[DFT (LDA)] B20 MnSi, +2% biaxial strain in the (111) plane: calculated band gap = 0.0 eV [lab value: unstrained MnSi (P213): band gap = 0 eV (a metal, no gap)]
[DFT (LDA)] orthorhombic Cd1 I1 Sb1 Sn1 (Pmmn), at 1 GPa: volume = 28 Å³ per atom
[DFT (LDA)] KSn2BiF2 (P-6m2), at 2 GPa: density of states within about 0.2 eV of the Fermi level = 0.373 states/eV per atom
[DFT (PBE)] low cristobalite (SiO2): calculated smallest direct gap = 5.504 eV [lab value: SiO2 (P42/mnm): optical gap = 8.75 eV (single crystal, 290 K, optical absorption threshold)]
[DFT (PBE)] tetragonal As2 W1 (I4/mmm): density = 9.742 g/cm³, mean distance to the nearest neighbour = 2.680 Å, lattice constant a = 3.115 Å, lattice constant c = 11.72 Å, mean distance from the As site to its 10 nearest neighbours = 2.980 Å
[DFT (PBE)] trigonal ordered Ge0.5Si0.5C (P3m1), +3.6% biaxial strain in the (11-20) plane: lowest optical phonon at the zone centre (negative if imaginary) = 203.1 cm⁻¹
[DFT (PBEsol)] PbCaHfSnO6 (F-43m) (remark: doubtful): mean electron mass = 0.36 electron masses
[AM05] trigonal C8 Si7 Zr1 (P3m1): calculated band gap = 0.8 eV
[HSE06@PBE] monoclinic ordered Ge1.5Si1.5N4 (Pm), -1% uniaxial strain along [001]: calculated smallest direct gap = 4.779 eV
[DFT (PBEsol)] tetragonal Co1 Fe2 Pd1 (P4/mmm), -3.6% uniaxial strain along [001], other dimensions held: mean distance to the nearest neighbour = 2.442 Å, shortest distance from Fe to its first shell of neighbours = 2.388 Å, longest distance from Fe to its first shell of neighbours = 2.882 Å
[DFT (PBE)] Mo1 Se1 Te1, ultrathin sheet, +1.2% biaxial strain in its plane: mean electron mass = 0.55 electron masses
[PBE+D3(BJ)] monoclinic ordered Hf0.5Zr0.5S2 (P2/m), +6.75% shear strain between [010] and [100] (remark: doubtful): static permittivity = 34